Simulation summary

* (2×2)-O/Ru(0001) (0.25 ML, hcp hollow), surface Ru atom (bonded to H and 9 Ru, and to Si of the adsorbate; 1.2 Å below the adsorbate-free surface's top heavy atom) beside reacted SiH4 (split into SiH2 (on Ru) and 2 × H (on Ru)), adsorbed at a surface density of 0.99 × 10¹⁴ per cm²: r²SCAN on r²SCAN+rVV10 geometries (remark: other products may be lower) Bader effective charge of ruthenium in the ground state -0.10 e, Bader atomic charge q(Ru) in the core-hole final state, hole charge counted -0.39 e
* hydrogen-terminated silicon (110) surface with one H atom on each topmost Si, reaction Si2H6 → SiH2(SiH3)* + H* (opening one of the surface's Si-Si bonds), 1.25 nm² surface unit cell, gas-phase pressure of 10 Pa: transition-state theory on ωB97M-V//r²SCAN+rVV10 (remark: r2SCAN+rVV10 missed its lab check on sticking probabilities; the product can fall back, so it assumes a further step that takes 1 s; with estimated vibrations) log10(r_net / s⁻¹) per site at 150 °C, competing reactions neglected -30.0, log10(r_net / s⁻¹) per site at 250 °C, competing reactions neglected -24.0, log10(r_net / s⁻¹) per site at 350 °C, competing reactions neglected -20.0, log10(r_net / s⁻¹) per site at 450 °C, competing reactions neglected -17.4
* amorphous SiO2 with 4.1 OH per nm², reaction O-[C3H9Si]* + Hf(NEtMe)4 → O-Hf(NEtMe)3* + [C3H9Si]NEtMe (Hf(NEtMe)4 = tetrakis(ethylmethylamido)hafnium) at a full inhibitor layer of (dimethylamino)trimethylsilane (bound by SiMe3(NMe2) + H* → SiC3H9* + C2H7N; 2.8 per nm²), less one molecule per cell,, 1.45 nm² cell, gas at 10 Pa: transition-state theory on optB88-vdW//r²SCAN+rVV10 (remark: not checked against measurements; one patch of a glass that a learned potential made; the slab has a lower form; with estimated vibrations) log10(k/s⁻¹) from the adsorbed state at 250 °C -15.0
* silicon–hydrogen bond hydrolysis in SiF₃-H by liquid water, in neat water with 3 additional explicit waters, associative route: ωB97M-V/SMD//B3LYP-D4 (remark: this method missed its lab check) gas-phase electronic energy component of the Gibbs free energy of activation at 25 °C 93.1 kJ mol⁻¹, implicit solvation contribution to the free energy barrier at 25 °C -67.7 kJ mol⁻¹, ZPE correction to the activation free energy at 25 °C -2.5 kJ mol⁻¹, thermal enthalpy correction to ΔG‡ (excluding ZPE) at 25 °C -1.0 kJ mol⁻¹, −TΔS contribution to ΔG‡ at 25 °C 42.4 kJ mol⁻¹
* pristine (100) surface of TiN, reaction MoCl5 → MoCl4* + Cl* at a full inhibitor layer of butyltrihydroxysilane (bound by Si(nBu)(OH)3 → SiC4H11O3* + ½ H2; 5.6 per nm²), simulation cell cross-section 1.78 nm²: optB88-vdW//r²SCAN+rVV10 (remark: not checked against measurements; a surface atom is drawn up, over an unknown barrier; from a constrained structure, not a true saddle) energy of the transition state with respect to the separated reactants 4.52 eV, ΔE‡ shift of the TS level by the inhibitor (inhibited − uninhibited, best site on each) 9.59 eV
* the reaction AlI3* → AlI2* + I* on Al/Sc-terminated Al3Sc(111): optB88-vdW//rev-vdW-DF2 (remark: this method puts whole depositions too far uphill) reaction energy at infinite separation of the adsorbed species -0.05 eV
* Nb in place of Li at the 180° domain wall on (11-20) in R3c LiNbO3, the Y wall, charge +4, defect at (0.25, 0.25, 0.25) of the non-polar parent's rhombohedral cell, one defect per 82 Å² of wall: LDA on r²SCAN+rVV10 geometries (remark: not checked against measurements; a deeper place may be missing; uncorrected for its images' field, which can attract the wall) defect–domain-wall binding energy (positive = attractive) 0.063 eV
* CH₂C* + O* → CHC* + OH* step on the (111) surface of Mo: r²SCAN+rVV10//rev-vdW-DF2 (remark: the same calculation in rev-vdW-DF2 missed its lab check) E_act vs. separately adsorbed reactants 0.89 eV
* interstitial F at the coincidence interface of tetragonal MoSi2(110) with Ti(0001), area per solute 0.71 nm², surface cell ratio 4:9, relative rotation 0.1°, residual Ti strain 2.8% / 2.5%: r2SCAN meta-GGA (remark: this method missed its lab check; an idealized interface, with no sites tried inside the Ti; the conductor would break within itself first) solute-induced change in the work of separation per solute atom in the Rice-Wang model, solute on the MoSi₂ side after fracture (negative = embrittling) -0.32 eV, areal change in work of separation caused by the solute (negative if embrittling), solute on the MoSi₂ fracture surface -0.07 J m⁻²
* CuOCp adsorbed on Cu(111): r²SCAN+rVV10//rev-vdW-DF2 (remark: the same calculation in rev-vdW-DF2 missed its lab check) ΔE_form (ref. Cu(s), CH₄(g), H₂O(g), H₂(g)) 6.82 eV
* hydroxylated m-HfO₂(1̄11) with terminal and bridging OH coverages of 2.3 and 2.3 nm⁻², surface O atom (bonded to Hf, and to Hf of the adsorbate; accepting an H bond from O; level with the adsorbate-free surface's top heavy atom) beside the adsorbed product of the step O-H* + Hf(OiPr)4 → O-Hf(OiPr)3* + iPrOH, adsorbed at a surface density of 0.76 × 10¹⁴ per cm²: r²SCAN+rVV10 (remark: the product may have lower forms) bond distance R(O–Hf) 2.05 angstrom, interatomic distance of the O-Hf bond (substrate to adsorbate) 1.92 angstrom, hydrogen-bond distance to the H of the donor O–H group 1.98 angstrom
* cubic La-In compound LaIn₃ in Pm3̄m, cubic: DFT (PBEsol) unit-cell parameter a 4.706 angstrom; vs experiment: a = 4.732 Å
* AlOF (amorphous), reaction Al* + 3 F* + HNMe2(g) → Al vacancy + AlF2(NMe2)(g) + HF(g) at a top Al atom (originally bonded to 4 F and 2 O), reconstructed surface, 1.39 nm² cell: r²SCAN+rVV10 (remark: this method missed its lab check on which materials etch; one site of one small amorphous model) overall energy of reaction per atom etched 6.48 eV
* rutile-phase TiO₂ containing 2 Mg in place of Ti and 2 vacant O sites per 8 formula units, lowest in energy of the arrangements tried, relaxed to σij = 0, P1 space group, indexed on the ideal rutile cell with a ≤ b: r²SCAN+rVV10 (remark: not checked against measurements; the rutile cell is probably only metastable) unit cell parameter a 4.557 angstrom, cell parameter along the b axis 4.638 angstrom, cell length c 3.044 angstrom, formula-unit volume 32.15 Å3, largest absolute difference between a cell angle and 90° 1.4 deg
* gallium arsenide GaAs, point defect Liᵢ, lowest-energy configuration for each charge state: r2SCAN meta-GGA defect relaxation volume in charge state +1 at EF = E_VBM 9.6 Å3, Ω_rel for q = +1 with EF at the conduction-band minimum 27.3 Å3, formation energy shift per percent of tensile biaxial (001) strain, q = +1, at EF = EV -50 meV/%, dE_f/dε (uniaxial stress ∥ [110], tensile ε > 0, q = +1, EF = E_VBM) -24 meV/%
* amorphous indium gallium zinc oxide with an atomic ratio of In:Ga:Zn = 1:2:1, Ga atom (neighbours O at 1.82, 1.82, 1.85 and 1.90 Å; nearest metal Zn at 2.70 Å; 3.07 Å from the defect) at interstitial H (charge +1; as a hydroxyl; nearest metals Zn at 2.4 Å, Zn at 2.5 Å, Zn at 2.7 Å, Ga at 3.1 Å and Ga at 3.1 Å): r2SCAN meta-GGA (remark: such values missed their lab check; a learned potential made the glass) C_Q(⁷¹Ga) -18.9 MHz, quadrupolar asymmetry parameter ηQ 0.24
* cubic Al-La compound Al₂La in Fd3̄m, cubic, point defect Clᵢ: RPBE (remark: not checked against measurements) defect formation energy relative to the lowest-energy Cl site at the Al-rich limit where a native defect becomes spontaneous 2.74 eV, defect formation energy relative to the lowest-energy Cl site at the La-rich limit where a native defect becomes spontaneous 1.78 eV, ΔEf relative to the most stable Cl site (midpoint chemical potentials) 1.59 eV
* single Rh adatom on Rh(111) with 25% of the surface-layer atoms replaced by Sn: DFT (PBEsol) (remark: the same calculation in r2SCAN+rVV10 missed its lab check on metal adatoms; the added element's arrangement is assumed) adatom adsorption energy, E_ads = E(slab+atom) − E(slab) − E(atom) -4.727 eV
* bixbyite In2O3 in Ia-3, Si on In's site next to Si on In's site, charge +2, on the In site with 6 O at 2.13 to 2.23 Å, atom: Si with 4 O at 1.66 to 1.69 Å, part of the defect: r2SCAN meta-GGA ground-state partial charge on silicon from Bader analysis 3.16 e
* aluminum nitride AlN in P6₃mc, hexagonal, ordered alloy formed by replacing 1 out of every 6 Al atoms with Sc, B4 parent lattice, cell formula Al₅ScN₆, cell symmetry P31m, total charge 0, shear plane (101̄0), shear direction [1̄21̄0], all other stresses zero: r2SCAN meta-GGA (remark: on a coarse k-mesh that may miss the band edges) HOMO–LUMO gap at the maximum r2SCAN stress (zero if the dopant introduces carriers) 3.76 eV
* rutile TiO2 with 4 Hf for Ti in 8 formula units, one quasi-random cell, stress-free, space group Cm, the ideal rutile cell's axes a ≤ b, single domain at 0 K and fixed strain: r²SCAN+rVV10 with its own Born charges and ε∞ (remark: this method missed its lab check; the cell is polar, so this may be a frozen ferroelectric's response; undoped rutile TiO2 comes out much too soft) εa(0) 50.1, b-axis static dielectric constant 50.1, static permittivity εc 96.6
* the gas-phase dissociative ionization e⁻ + Ni(iPr-amd) → Ni⁺ + iPr-amd + 2 e⁻, iPr-amd: N,N'-diisopropylacetamidinato: PBE0-D3(BJ)//ωB97X-D3(BJ) (remark: not checked against measurements) 0 K thermochemical threshold energy 10.95 eV
* β-Si3N4(0001) with 6.0 NH2 and 6.0 NH per nm², F atom (in F5H5HfN3W; bonded to W and Hf) of the adsorbed product of the step Hf-N-H* + WF6 → Hf-N-WF5* + HF (earlier: HfCl4 binds at N-H and loses Cl as HCl, then NH3 replaces the grafted group's Cl with NH2, releasing HCl (three times)), coverage 0.67 per nm²: PBEsol ΔSCF on r²SCAN+rVV10 geometries (remark: not checked against measurements; the product may have lower forms) F 1s binding energy minus that of F bonded to W in gaseous WF₆ -4.47 eV
* dissociative (e,2e) ionization of gas-phase Ru(OAc) to Ru⁺ and neutral OAc: ωB97M-V//ωB97X-D3(BJ) (remark: not checked against measurements; an atom's spin-orbit lowering may be too small) 0 K thermochemical threshold energy 10.80 eV